First-principles data

Q: What does optB86b-vdW give for a (100)-oriented surface of Cu1 Ir1 S2 (C2/m) (11.7 Å film) (remark: doubtful: it includes the strain energy of another functional's geometry)?
A: The E_surf is 1.05 J/m2.

Task: estimate the DD-RSH-CAM+SOC result for N2 O1 Ta1 Y1 (Pmc21).
Answer: calculated maximum gap around the Fermi energy 2.626 eV and calculated electronic gap between occupied and empty levels 2.626 eV
In experiments on N2 O1 Ta1 Y1 (alloy, Pnma), the band gap is 2.1 eV (diffuse reflectance).

Task: estimate the r2SCAN result for the (100) surface of Ba2O (P4/nmm) (12.6 Å film).
Answer: average DOS within approximately ±0.2 eV of the Fermi level 0.866 states/eV per atom

Task: estimate the r2SCAN+SOC result for Cd1 Cu2 S4 Si1 (I-42m).
Answer: effective mass of electrons 0.21 m0

Task: estimate the PBEsol result for a Fe dopant on a Ti site in titanium disulphide (I41/amd) (1 in 8) (remark: doubtful: the moment doesn't fit the electron count, so bands are partly filled on this k-mesh).
Answer: net spin magnetization integrated over the cell 1.89 μ_B and highest spin moment of any atom 1.569 μ_B

Task: estimate the PBEsol+SOC result for MoFe2Al (Fm-3m) (remark: not the ground state).
Answer: average DOS within approximately ±0.2 eV of the Fermi level 0.913 states/eV per atom, highest spin moment of any atom 0.444 μ_B and maximum absolute site-resolved orbital moment m_orb 0.012 μ_B

Q: What does r2SCAN give for a 2D form of Bi1 In1 Sb2 Te6 (remark: doubtful)?
A: The ionization potential is 5.20 eV.

Task: estimate the B3PW91 result for Bi1 Cs2 I6 In1 (Fm-3m).
Answer: calculated bandgap energy 1.31 eV

Q: What does r2SCAN give for the neutral Cs self-interstitial in Cr1 Cs2 H6 Mg1 (P-3m1) (30-atom cell)?
A: The net spin magnetization integrated over the cell is 5 μ_B and the highest spin moment of any atom is 1.815 μ_B.

Task: estimate the PBEsol result for a (100)-oriented surface of C1 O5 Ti4 (C2/m) (18.3 Å film).
Answer: vacuum work function 3.47 eV

Task: estimate the HSE12s result for AgCu19 (P-1).
Answer: average DOS within approximately ±0.4 eV of the Fermi level 0.218 states/eV per atom

Task: estimate the HSE06 result for Al4 Mo2 Sc1 (I4/mmm).
Answer: calculated bandgap energy 0.00 eV

Q: What does PET-MAD-S 1.6 (machine-learned potential) give for YZr3C2S2 (P3m1)?
A: The lowest optical-branch frequency at the BZ center (negative for an imaginary mode) is 89.38 cm^-1.

Q: What does HSE06 give for a (001)-oriented surface of Ir1 P1 Sb1 (P21/c) (8.6 Å film) (remark: doubtful: it includes the strain energy of another functional's geometry)?
A: The E_surf is 1.46 J/m2.

Task: estimate the HSE06 result for a (010)-oriented surface of Pt2 W1 (Immm) (3.9 Å film).
Answer: calculated bandgap energy 0.00 eV

Q: What does MACE-MPA-0 (machine-learned potential) give for cubic perovskite lead metagermanate?
A: The shear modulus (VRH average) is 87.45 GPa, the E_VRH is 224.3 GPa, the C11 is 240.4 GPa, the C12 is 137.9 GPa, the C44 is 125.0 GPa and the Poisson's ratio ν_H in the Hill approximation is 0.283.

Task: estimate the HSE03 result for a (001)-oriented surface of Ga2 Nb1 V2 (C2/m) (9.7 Å film).
Answer: average DOS within approximately ±0.2 eV of the Fermi level 0.366 states/eV per atom, near-E_F spin polarization 6.68 % and highest spin moment of any atom 2.424 μ_B

Q: What does HSE06 give for a (010)-oriented surface of Cd1 K1 Sn1 Te4 Tl1 (I222) (12.6 Å film)?
A: The ionization potential is 6.01 eV.

Task: estimate the TM result for a (100)-oriented surface of Ag1 Cu2 Ni1 (I4/mmm) (7.5 Å film).
Answer: calculated bandgap energy 0.00 eV

Q: What does r2SCAN+D3(BJ) give for a neutral Se antisite on the S site (next to 2 Ta and 1 W) in S6 Se2 Ta3 W1 (Imm2) (24-atom cell)?
A: The average DOS within approximately ±0.4 eV of the Fermi level is 0.473 states/eV per atom.

Q: What does HSE06 give for Ca2 Ga1 Ge1 Ir2 (P4mm)?
A: The calculated bandgap energy is 0.00 eV.

Q: What does MACE-MPA-0 (machine-learned potential) give for a neutral Mo-site vacancy (site 1 of 7) in Mo13 Ti3 (Amm2) (32-atom cell, Ti-rich)?
A: The formation enthalpy is 2.94 eV.

Task: estimate the r2SCAN+rVV10 result for a (311)-oriented surface of L12 TiCo3 (6.4 Å film) (remark: doubtful).
Answer: vacuum work function 4.20 eV

Task: estimate the r2SCAN+SOC result for Al4 Ga1 P1 Sb4 (Imm2).
Answer: effective mass of electrons 0.16 m0

Task: estimate the HSE12s+SOC result for a (110)-oriented surface of Mo1 Pd1 V2 (P4/mmm) (10.8 Å film).
Answer: average DOS within approximately ±0.2 eV of the Fermi level 0.623 states/eV per atom

Q: What does optB88-vdW give for an Ir dopant on a Nb site in Nb1 O5 V1 (Pnma) (1 in 4) (remark: doubtful: it includes the strain energy of another functional's geometry)?
A: The ΔE_sub is 8.03 eV.

Q: What does HSE06 give for a Ba dopant on a Sr site (9-fold site) in Cu2 O7 Sr3 (I4/mmm) (1 in 12)?
A: The average DOS within approximately ±0.4 eV of the Fermi level is 0.147 states/eV per atom.

Q: What does r2SCAN+rVV10 give for Hf2ZrSnSeS7 (P1)?
A: The S–neighbour distance averaged over the 3 closest atoms is 2.559 Å.

Q: What does r2SCAN give for Te substituting for Se in CuSeO4 (C2/c) (1 in 6)?
A: The a-axis lattice constant is 7.937 Å, the lattice parameter b is 5.782 Å, the lattice constant c is 7.717 Å, the mean dopant-site bond length (CN = 4) is 1.827 Å and the relative change in volume per atom is 2.710 %.

Task: estimate the HISS result for a (100)-oriented surface of Ba1 Fe1 La1 O4 (I4mm) (5.6 Å film).
Answer: calculated bandgap energy 2.81 eV

Q: What does r2SCAN+rVV10 give for a Te dopant on an As site (site 1 of 2) in As2 Ga1 In6 P5 (Cm) (1 in 6)?
A: The ΔE_sub is 0.95 eV.

Task: estimate the r2SCAN result for Pt2Co4NiIr3Al10 (Cm).
Answer: calculated bandgap energy 0.00 eV